Q: What does mBEEF give for rutile SnO2 [P42/mnm] (-1.5% uniaxial strain along [110])?
A: The volume is 12.0 Å³ per atom.
In experiments on unstrained SnO2 (P42/mnm), the volume is 11.92 Å³/atom (diffraction).

Q: What does DFT (PBEsol) give for ZrNbAs [I4/mmm] (+1.6% (001) biaxial strain)?
A: The volume is 18.4 Å³ per atom.

Task: estimate the DFT (PBEsol) result for As2TlO4F [C2/m].
Answer: volume 12.8 Å³ per atom

Task: estimate the DFT (PBEsol) result for Y3TiRu4 [P4/mmm].
Answer: volume 17.6 Å³ per atom

Task: estimate the MACE-MPA-0+D3(BJ) (machine-learned potential) result for Y2AlGaO4S2 [I4mm].
Answer: volume 14.9 Å³ per atom

Task: estimate the optPBE-vdW result for Ta3Si4 [I4/mmm].
Answer: volume 15.6 Å³ per atom

Task: estimate the hybrid DFT (HSE06) result for Mg3Sc2Os [P4/mmm].
Answer: volume 21.3 Å³ per atom

Task: estimate the MEAM (force field) result for CsCl-type TiCo (+3% (110) biaxial strain).
Answer: volume 13.0 Å³ per atom